Computed values

HSE predicts that Ge$_2$La$_3$O$_{14}$SbZn$_3$ in P321 has a net magnetic moment of 0.0 μB per atom. r2SCAN+rVV10 gives RbMnCrTe2 in I-4m2 a calculated least direct gap of 0.79 eV. r²SCAN gives intermetallic Mn$_4$RuCu in P4/nmm a density of 7.85 g/cm³, a cohesive energy of 3.97 eV/atom and a states at Fermi level of 0.63 per eV per atom. r2SCAN+U+rVV10 gives inverse trirutile Cr$_2$MoO$_6$ a density of 5.33 g/cm³ and an energy above competing phases of -12 meV/atom. r²SCAN gives UPd2Si2 in I4/mmm a formation energy of -0.7 eV per atom. r²SCAN gives intermetallic VNi$_2$Ru in P4/mmm a net magnetic moment of 0.2 μB per atom. DD-r2SCANH predicts that BPO4 in Cc has a calculated band gap of 11.7 eV. r2SCAN+rVV10 gives vanadium iodide (VI$_2$) in R-3m a density of 5.27 g/cm³, an energy above competing phases of -164 meV/atom and a cohesive energy of 3.47 eV/atom. As measured, VI2 (P-3m1) has a cohesive energy of 3.4 eV per atom (heats of formation). As measured, VI2 (hexagonal, P-3m1) has a density of 5000 kg/m³. GGA-PBE predicts that vanadium molybdenum boride (VMo$_4$B$_{15}$) in P-6m2 has a net magnetic moment of 0.0 μB per atom. r²SCAN gives potassium lead fluoride (K$_3$PbF$_7$) in Cm a density of 3.89 g/cm³, an energy above competing phases of 26 meV/atom and a cohesive energy of 3.73 eV/atom. GGA-PBE predicts that intermetallic ErMg$_2$ in I4/mmm has a volume of 26 Å³ per atom. As measured, ErMg2 (P63/mmc) has a volume of 25.20 Å³/atom (diffraction). r²SCAN gives intermetallic CuAuCdZn in P4/nmm a formation energy of -0.1 eV per atom. r2SCANh predicts that Li$_5$SSb in P4/mmm has a net magnetic moment of 0.0 μB per atom. HSE gives zirconium nickel antimonide (Zr$_3$Ni$_4$Sb$_4$) in I-42m a calculated least direct gap of 1.33 eV. r2SCAN+rVV10 gives Cs2GeBr6 in Fm-3m a density of 4.52 g/cm³, an energy above competing phases of -21 meV/atom and a cohesive energy of 2.91 eV/atom. r²SCAN predicts that intermetallic HfCo$_3$ in Pm-3m has a density of 11.61 g/cm³, a cohesive energy of 5.22 eV/atom and a states at Fermi level of 1.04 per eV per atom. r²SCAN gives MnCrO3 in Im-3 a net magnetic moment of 0.9 μB per atom. r²SCAN predicts that intermetallic LaMn$_2$Ni$_4$ in P6$_3$/mmc has a volume of 15 Å³ per atom. HSE predicts that I$_2$LuO$_2$Y in R3m has a calculated least direct gap of 3.18 eV. r2SCAN+U+rVV10 gives rubidium chromium chloride (RbCrCl$_3$) in Imma a volume of 30 Å³ per atom. r2SCAN+rVV10 predicts that Li2Ti2MoOF14 in I41/a has a net magnetic moment of 0.0 μB per atom. r²SCAN gives Pa2Cu3Al in P63/mmc a density of 11.06 g/cm³, an energy above competing phases of 47 meV/atom, a cohesive energy of 4.80 eV/atom and a states at Fermi level of 0.67 per eV per atom. r²SCAN gives intermetallic LaCoAl$_3$ in I4mm a formation energy of -0.4 eV per atom. r2SCANh gives silver niobium oxide (AgNbO$_3$) in R3c a volume of 12 Å³ per atom. In experiments on AgNbO3 (Pbcm), the volume is 12.15 Å³/atom (292 K, diffraction). r²SCAN predicts that calcium chromium phosphide (CaCrP) in Pnma has a net magnetic moment of 0.0 μB per atom. r²SCAN gives AsBSnTi$_6$ in P-6 (spin polarization neglected) a bulk modulus of 143 GPa. DD-r2SCANH with spin-orbit coupling gives Br$_2$Hg$_3$Te$_2$ in I2$_1$3 a calculated band gap of 2.8 eV. As measured, it has a band gap of 2.7 eV (cubic). r²SCAN gives TlAlF6 in Imma a net magnetic moment of 0.0 μB per atom. r²SCAN predicts that nickel hydride (Ni$_8$H) in Fm-3m has a calculated band gap of 0.0 eV. r²SCAN gives COTi$_2$ in P6$_3$/mmc a shear modulus of 144 GPa and a Young's modulus of 361 GPa. r²SCAN predicts that rhombohedral UB2C in No. 166 has a density of 9.98 g/cm³, an energy above competing phases of -7 meV/atom, a cohesive energy of 6.86 eV/atom and a states at Fermi level of 0.27 per eV per atom. r2SCAN+U gives zinc molybdenum oxide (ZnMoO$_4$) in I-4 a volume of 25 Å³ per atom. Experimentally, ZnMoO4 (P-1) has a volume of 14.27 Å³/atom (diffraction).